We ran MACE-MPA-0 (machine-learned potential) on Si2Bi3PO14 (P1) and found that its formation energy is -1.62 eV per atom. We ran HSE06@PBE on HfPtS4 (P2/m) (+2.4% biaxial strain in the (100) plane, other dimensions held) and found that its computed band gap is 1.27 eV. We ran PBEsol on a two-dimensional structure of magnesium copper chloride Mg3CuCl8 and found that its density of states within about 0.2 eV of the Fermi level is 0.372 states/eV per atom, its spin polarisation near the Fermi level is -98.14 % and its largest spin moment on one atom is 0.497 μB. When BeMg2S2Se (P3m1) is calculated with MACE-MPA-0 (machine-learned potential), the lowest optical phonon at the zone centre (negative if imaginary) is 46.04 cm⁻¹. When TiGeSi (F222) is calculated with PET-OMat-S (machine-learned potential), the volume is 15.2 Å³ per atom. We ran PBEsol on the lanthanum silver indium antimonide La2AgInSb4 (P-4m2) (at 3 GPa) and found that its density of states within about 0.2 eV of the Fermi level is 0.457 states/eV per atom. When Lu2Mn3Sb3O14 (C2/m) is calculated with r2SCAN, the net magnetic moment is 0.64 μB per atom. When Ni2GeSi (Pmn21) is calculated with PBE, the formation energy is -0.40 eV per atom. When intermetallic Fe3Co4 (R-3m) (+2.4% uniaxial strain along [11-20]) is calculated with LDA, the density of states within about 0.2 eV of the Fermi level is 1.624 states/eV per atom, the energy relative to the unstrained cell is 8.743 meV/atom and the uniaxial stress, positive in tension is 11.77 GPa. We ran PBE on a sheet of TiPt2S2Se4 (-1% uniaxial strain along a shortest lattice vector) (remark: doubtful) and found that its ionization potential is 5.45 eV. When the strontium calcium lead oxide SrCaPb2O6 (I-42m) is calculated with LDA, the mean electron effective mass is 0.18 electron masses. When Zn3STe2 (C222) is calculated with PBE, the computed smallest direct gap is 1.038 eV. We ran PBEsol on chalcopyrite copper aluminium diselenide (+1.5% biaxial strain in the (001) plane) (remark: doubtful) and found that its static dielectric constant is 10.3. When unstrained CuAlSe2 (I-42d) is measured, the static permittivity is 8.28 (in the basal plane, polarised infrared reflectivity). When the lead cadmium telluride PbCdTe2 (R-3m) (+1.5% biaxial strain in the (0001) plane) is calculated with LDA (remark: doubtful), the density of states within about 0.2 eV of the Fermi level is 0.137 states/eV per atom. When In3GaO6 (R3) (+1.2% biaxial strain in the (11-20) plane) is calculated with PBEsol (remark: doubtful), the hole mass (harmonic mean over directions) is 3.010 m_e. We ran MACE-MPA-0 (machine-learned potential) on the magnesium zinc oxide Mg4Zn3O7 (R-3m) and found that its lowest optical phonon at the zone centre (negative if imaginary) is 66.52 cm⁻¹. We ran PBEsol on the yttrium vanadium arsenide YVAs2 (P4/mmm) (-3% biaxial strain in the (001) plane) and found that its strain normal to the (001) plane is 0.546 %. When the hafnium zirconium ruthenium oxide HfZrRu2O8 (C222) is calculated with PBEsol (remark: not the ground state), the density of states within about 0.4 eV of the Fermi level is 0.567 states/eV per atom, the spin polarisation near the Fermi level is -36.80 % and the largest spin moment on one atom is 1.003 μB. When the cadmium gallium tin oxide Cd3Ga2SnO8 (Cm) (-1% biaxial strain in the (100) plane) is calculated with MACE-MPA-0 (machine-learned potential), the volume is 13.2 Å³ per atom. When Cu2GeSe3 (copper germanium selenide) (Cc) is calculated with HSE06, the computed band gap is 0.42 eV. As measured, it has a band gap of 0.81 eV (300 K, optical absorption edge). When macedonite (PTO) (at 16 GPa) is calculated with r2SCAN (remark: doubtful), the mean electron effective mass is 0.69 electron masses. We ran PBEsol on orthorhombic platinum monogermanide (+1% biaxial strain in the (001) plane) and found that its longest distance from Ge to its first shell of neighbours is 2.682 Å and its strain normal to the (001) plane is -1.103 %. When intermetallic AgIn (P3m1) (+1.6% uniaxial strain along [0001]) is calculated with r2SCAN, the volume is 21.2 Å³ per atom. When P (phosphorus) (Cmce) is calculated with PBE+D3(BJ), the lattice constant a is 3.316 Å, the lattice constant b is 10.19 Å, the lattice constant c is 4.179 Å, the density is 2.916 g/cm³ and the mean distance to the nearest neighbour is 2.223 Å. Measurements on it find a = 3.313, b = 10.473, c = 4.374 Å (orthorhombic black phosphorus (A17), neutron powder diffraction, on the paper's own axes) and a density of 2.69 g/cm³ (orthorhombic black). We ran TPSS on Li5ZrNAs2 (P4/mmm) and found that its formation energy is -0.80 eV per atom. We ran PBE on GeSi2O6 (C2) (-1.2% uniaxial strain along [001]) and found that its mean electron effective mass is 0.54 electron masses. We ran MACE-MPA-0 (machine-learned potential) on the calcium strontium niobium oxide CaSrNb2O6 (P4/mmm) and found that its volume is 13.4 Å³ per atom. When the hafnium zirconium selenide HfZr2Se6 (P-3m1) is calculated with PBE (remark: doubtful), the density of states within about 0.2 eV of the Fermi level is 0.392 states/eV per atom. We ran PET-OMAD-S (machine-learned potential) on intermetallic CaTl2Sn (P4/mmm) (remark: without LO-TO splitting) and found that its highest zone-center phonon frequency is 160 cm⁻¹. We ran PBE on tetragonal strontium hafnate (I4/mcm) and found that its static dielectric constant is 38.9. Measurements on SrHfO3 (orthorhombic perovskite, Pnma) find a static permittivity of 26.2 (300 K, parallel-plate capacitance). We ran PBE+D3(BJ) on TlGaSSe (P3m1) (+2.25% biaxial strain in the (0001) plane) and found that its energy relative to the unstrained cell is 6.218 meV/atom and its mean in-plane stress, positive in tension is 1.705 GPa. When RuAl2 (I4/mmm) (+1% biaxial strain in the (001) plane, other dimensions held) is calculated with MACE-MPA-0 (machine-learned potential), the energy relative to the unstrained cell is 3.295 meV/atom and the mean in-plane stress, positive in tension is 3.709 GPa.